Simulation summary

ordered Rb0.5K0.5CuO2 (Amm2, #38), (010) face, film 4.7 angstroms in thickness / DFT (PBEsol) (remark: doubtful) / calculated smallest direct gap 1.370 eV
diamond cubic Si (Fd-3m), (001) surface, 16.3 Å film, hydrogen-capped / HSE06@PBE / calculated smallest direct gap 1.520 eV [measured: bulk Si (Fd-3m): smallest direct gap = 3.45 eV (low temperature)]
Al2CS (R3m), (11-20) surface, 3.5 Å film / r2SCAN+D3(BJ) / calculated smallest direct gap 2.230 eV
ThTe2I2 (C2/m, #12), 2D form, 3 ML / HSE06 hybrid DFT / calculated smallest direct gap 1.718 eV
CdF2, thin (111)-oriented layer, ~10 Å thick / r2SCAN meta-GGA / calculated smallest direct gap 4.215 eV
MgZnO2 (P3m1), (11-20) surface, 6.5 Å film / PBE0@PBE / calculated smallest direct gap 4.764 eV [measured: MgZnO2 (alloy, P63mc): band gap = 4.5 eV (film)]
Sr2OS (R-3m, #166), (11-20) face, film 7.9 angstroms in thickness / DFT (PBEsol) / calculated smallest direct gap 2.240 eV
In2SeS (Cm) / r2SCAN+D3(BJ)-ATM / calculated smallest direct gap 0.895 eV
InGaZnO4 (R3m, #160), (11-20) face, film 8.2 angstroms in thickness / DFT-LDA / calculated smallest direct gap 1.612 eV [measured: bulk InGaZnO4 (R-3m): band gap = 3.5 eV (single crystal)]
Tl2Ti2AsPSe10 (Cm) / DFT-LDA / calculated smallest direct gap 0.647 eV
K2GeF6 (P-3m1), (10-10) surface, 19.5 Å film / HSE06@PBE / calculated smallest direct gap 8.364 eV
WMoS3Se (Pm), sheet, 2 layers / HSE06@PBE / calculated smallest direct gap 1.987 eV